With r2SCAN+rVV10, we obtain for lead selenide in Cmcm (in the PbS lattice) an average distance from each atom to its closest neighbor of 2.808 Å and a mean bond length between the Se site and its 5 nearest neighbours of 2.940 Å.
Calculations on Th2N2Se in I4/mmm (on the lattice of Th2N2Te) with DFT (PBEsol) yield an electron band mass of 0.31 m0.
In the lab, Ga2O3 (β, monoclinic, C2/m) shows a formation enthalpy of -1089.1 kJ/mol. Calculations on corundum-type gallium oxide with MACE-MPA-0 (machine-learned potential) yield a formation energy per atom of -2.0 eV/atom.
In the lab, GaP (F-43m) shows an electron mass of 0.25 m_e (n-type, cyclotron mass, B along [100], pulsed-field cyclotron resonance). With DFT-LDA, we obtain for gallium phosphide in R$\bar{3}$m (8 GPa) an electron band mass of 0.27 m0.
With DFT (PBEsol), we obtain for LuYNi$_4$Si$_4$ in C2/m (under biaxial strain of +0.75% in the (001) plane) a unit-cell parameter a of 10.25 Å, a unit-cell parameter b of 3.935 Å, a lattice parameter c of 7.781 Å, a density ρ of 7.011 g/cc, an average distance from each atom to its closest neighbor of 2.414 Å and a smallest first-neighbour distance of silicon of 2.256 Å.
Calculations on ordered HgS$_{0.8}$Se$_{0.2}$ in I$\bar{4}$m2 with PET-MAD-S 1.6 (machine-learned potential) (remark: without LO-TO splitting) yield a highest optical phonon frequency at Γ of 250 cm^-1.
Calculations on YGa$_5$N$_6$ in P$\bar{3}$m1 with PET-OMAD-S (machine-learned potential) yield a min. optical phonon freq. at Γ (imag. as negative) of 67.29 cm^-1.
With DFT (PBEsol), we obtain for rhodium silicide in P2$_1$/c a near-Fermi-level density of states (DOS, window half-width ≈ 0.2 eV) of 0.093 states/eV per atom.
With HSE06@PBE, we obtain for Cd$_6$SSe$_5$ in P3m1 ([0001], [11$\bar{2}$0] shear strain component = +1.12%) a theoretical band gap E$_g$ of 1.3 eV.
With r2SCAN+D3(BJ), we obtain for mercuric bromide in P4$_2$/nmc (under biaxial strain of -2% in the (001) plane) a strain-induced change in total energy of 1.400 meV atom⁻¹ and an average of the two in-plane principal stresses (tension taken as positive) of -0.337 GPa.
With PET-MAD-S 1.6 (machine-learned potential), we obtain for Ba$_2$HfTaO$_6$ in P4/mmm (-3.6% [001] uniaxial strain) a cell volume per atom of 14 Å^3/atom.
Calculations on W$_2$Mo$_2$S$_3$Te$_5$ in Pm (-1.5% [100] uniaxial strain) with optB88-vdW yield a cell volume per atom of 24 Å^3/atom.
With rev-vdW-DF2, we obtain for Ti$_4$CN in I$\bar{4}$m2 a near-Fermi-level density of states (DOS, window half-width ≈ 0.2 eV) of 0.527 states/eV per atom.
Calculations on IrPt$_4$Al$_7$ in P2/m (16 GPa) with DFT (PBEsol) yield a theoretical band gap E$_g$ of 0.0 eV.
With MACE-MPA-0 (machine-learned potential), we obtain for ordered Hg$_{0.5}$Cd$_{0.5}$Te in P6$_3$mc a formation energy per atom of -0.3 eV/atom.
Calculations on Ca$_2$HgSb in Fm$\bar{3}$m with DFT (PBEsol) yield a compression modulus of 41 GPa.
In experiments on Mg0.5Zn0.5O (alloy), the band gap is 4.5 eV (film, metastable solid solution). With PBE0@PBE, we obtain for ordered Mg$_{0.5}$Zn$_{0.5}$O in R$\bar{3}$m (+4.5% uniaxial deformation along [0001], cell otherwise fixed) a theoretical band gap E$_g$ of 4.4 eV.
Calculations on a 2D sheet of SnReS$_2$Se$_2$ with DFT (PBE) yield a near-Fermi-level density of states (DOS, window half-width ≈ 0.2 eV) of 0.344 states/eV per atom.
Calculations on W$_4$CoAl$_7$ in Imm2 with DFT (PBE) yield a density ρ of 9.144 g/cc, an average distance from each atom to its closest neighbor of 2.620 Å, a unit-cell parameter a of 3.696 Å, a unit-cell parameter b of 4.107 Å, a lattice parameter c of 23.52 Å and a mean bond length between the W site and its 12 nearest neighbours of 2.771 Å.
With DFT (PBE), we obtain for cementite (Fe3C) in Pnma (-1% uniaxial strain along [001]) a largest C–ligand distance in the first coordination shell of 2.008 Å and a mean transverse strain ε$_{trans}$ of 0.313 %.
With DFT (PBEsol), we obtain for ordered PbGe$_{2.5}$Si$_{2.5}$ in P3m1 a cell volume per atom of 24 Å^3/atom.
When In0.5Ga0.5Sb (alloy, F-43m) is measured, the band gap is 0.34 eV. With PBE0, we obtain for ordered In$_{0.5}$Ga$_{0.5}$Sb in P3m1 (remark: doubtful: the step to a band edge, which was taken from another method's bands, may not hold here) a theoretical E$_g$^dir of 0.195 eV.
Calculations on CrMn$_2$PO$_7$ in Cm with DFT (r2SCAN) yield a maximum local spin moment of 4.250 Bohr magnetons.
Experiment gives unstrained Cu2ZnSnS4 (I-4) a volume of 20.02 Å³/atom (293 K, diffraction). With CHGNet 0.3.0 (machine-learned potential), we obtain for stannite-type CZTS (under biaxial strain of +0.8% in the (001) plane) a cell volume per atom of 20 Å^3/atom.